Simulation summary

Within DFT-HSE06, GaAl5O9 (C2/m) is found to have a theoretical bandgap of 5.9 eV.

Si15O8N14 (Cc) was studied in DFT-r2SCAN, where its theoretical bandgap equals 5.0 eV.

triclinic Gd8V7O24 (P-1, no. 2) was studied in DFT-HSE06, where its theoretical bandgap equals 1.9 eV.

Within DFT-HSE06, orthorhombic Rb4NaVWO4F8 (Pmm2, no. 25) is found to have a theoretical bandgap of 4.8 eV.

Within DFT-HSE06, tetragonal Bi2HfO4S (P4/mmm, no. 123) is found to have a theoretical bandgap of 1.6 eV.

Within DFT-HSE06, tetragonal KSr3N8 (P4/mmm, no. 123) is found to have a theoretical bandgap of 0.0 eV.

rhombohedral K3TlNbO3F3 (R3c, no. 161) was studied in DD-r2SCANH with spin-orbit coupling, where its theoretical bandgap equals 6.4 eV.

Within DFT-HSE06, CuAl2SCl5 (Pmna) is found to have a theoretical bandgap of 4.5 eV.

Within DFT-HSE06, trigonal In2Ga2V2O11 (P321, no. 150) is found to have a theoretical bandgap of 4.5 eV.

rhombohedral HgCdIn6Ge6Sb2O28 (R-3m, no. 166) was studied in DFT-HSE06, where its theoretical bandgap equals 2.2 eV.

cubic FeZrTe (F-43m, no. 216) was studied in DFT-HSE06, where its theoretical bandgap equals 1.8 eV.

Ca4SnSe5 (I4/m) was studied in DFT-HSE06, where its theoretical bandgap equals 1.9 eV. In the lab, Sn0.2Ca0.8Se (alloy, Fm-3m) shows a band gap of 2.0 eV (film).

triclinic HoWO4Br (P-1, no. 2) was studied in GW (G0W0 from r2SCAN) (remark: 4f levels left out), where its theoretical bandgap equals 5.1 eV.

Within DFT-r2SCAN, SO2 (Aea2) is found to have a theoretical bandgap of 3.0 eV.

orthorhombic Ba2Cd3O5 (Immm, no. 71) was studied in DFT-HSE06, where its theoretical bandgap equals 1.6 eV.

monoclinic Ca8PdGe11O32 (C2/m, no. 12) was studied in DFT-HSE06, where its theoretical bandgap equals 4.4 eV.

Within GW (G0W0 from r2SCAN), trigonal Ca10(AsO4)6(O2) (P-3, no. 147) (start: r²SCAN) is found to have a theoretical bandgap of 5.8 eV.

Within DFT-HSE06, rhombohedral PbSbTeSeI (R-3m, no. 166) is found to have a theoretical bandgap of 0.8 eV.

Within DFT-HSE06, orthorhombic germanium monoselenide (GeSe) (Pca2_1, no. 29) is found to have a theoretical bandgap of 1.1 eV. In the lab, GeSe (Pnma) shows a band gap of 1.08 eV (indirect).

rhombohedral Th2BiSe (R-3m, no. 166) was studied in r2SCAN+rVV10, where its theoretical bandgap equals 0.0 eV.

Within DFT-r2SCAN, orthorhombic NaPdIn2Pb2 (Cmcm, no. 63) is found to have a theoretical bandgap of 0.0 eV.

Within DD-r2SCANH with spin-orbit coupling, trigonal gallia (Ga2O3) (P-3m1, no. 164) is found to have a theoretical bandgap of 3.6 eV. When Ga2O3 (β, C2/m) is measured, the band gap is 4.85 eV (approximate).

Within DFT-HSE06, triclinic Nb4O9(O2) (P1, no. 1) is found to have a theoretical bandgap of 3.3 eV.

Hg3Cd4O6(OH)Cl (P21/c) was studied in DFT-HSE06, where its theoretical bandgap equals 2.2 eV.